First-principles data

- ReSTe (P-6m2), at 2 GPa: r²SCAN+rVV10 D(E) averaged from about 0.2 eV below to about 0.2 eV above EF 0.811 states/eV per atom
- HfSi₂N₄ (Cc): PBE volume per atom 10.9 Å³ per atom
- Hg₂STe (P3m1), +1% biaxial strain in the (0001) plane: Stillinger-Weber (force field) volume per atom 29.3 Å³ per atom
- Ge2SeTe, sheet, -2% uniaxial strain in its plane, at right angles to a shortest lattice vector: PBE0@PBE theoretical lowest direct bandgap 1.670 eV
- TaS2 (P-3m1), on the lattice of HfS2: PBE+D3(BJ) D(E) averaged from about 0.2 eV below to about 0.2 eV above EF 0.760 states/eV per atom, Fermi-surface average of vF 3.905 10⁵ m/s, arithmetic mean of the Voigt and Reuss shear moduli 24.34 GPa, aggregate Young's modulus Y (VRH) 52.95 GPa, elastic constant C11 94.66 GPa, elastic constant C12 10.78 GPa
- orthorhombic NiGe (Pnma): PBE volume per atom 13.7 Å³ per atom [observed: volume = 13.40 Å³/atom (diffraction)]
- Cs₄RhPtF₁₂ (P-3m1): PBE volume per atom 20.3 Å³ per atom
- Y₂CdS₄ thiospinel: LDA reciprocal of the direction-averaged inverse hole effective mass 0.459 m_0
- Sc2GaN3 (P-3m1), -1.2% biaxial strain in the (0001) plane: PBEsol total energy per atom referenced to zero strain 4.932 meV per atom, average in-plane stress (σxx + σyy)/2 (tensile > 0) -6.384 GPa
- Rb₄CdAsP (R3m), on the lattice of K4CdAsP: r2SCAN (remark: without LO-TO splitting) highest-frequency Γ mode without LO–TO splitting 353 cm⁻¹
- rock-salt calcium sulfide, +1.5% biaxial strain in the (001) plane, other dimensions held: PBE static k value 13.2 [observed: unstrained CaS (Fm-3m): static permittivity = 9.3]
- Co₂PtSi₆ (Immm): LDA volume per atom 13.4 Å³ per atom
- CoGe (cobalt monogermanide) (Pnma): PET-OMat-S (machine-learned potential) enthalpy of formation -0.21 eV atom⁻¹
- In₂GaAlP₄ (Cm), on the lattice of In2GaAlAs4: r2SCAN electron effective mass 0.09 m_0
- alpha-PbO2-type titanium dioxide: PBE lowest ω_opt(Γ) (< 0 if imaginary) 132.1 cm⁻¹
- Li3Ga2FeS6, sheet: PET-OMat-S (machine-learned potential) (remark: not the ground state) enthalpy of formation -0.74 eV atom⁻¹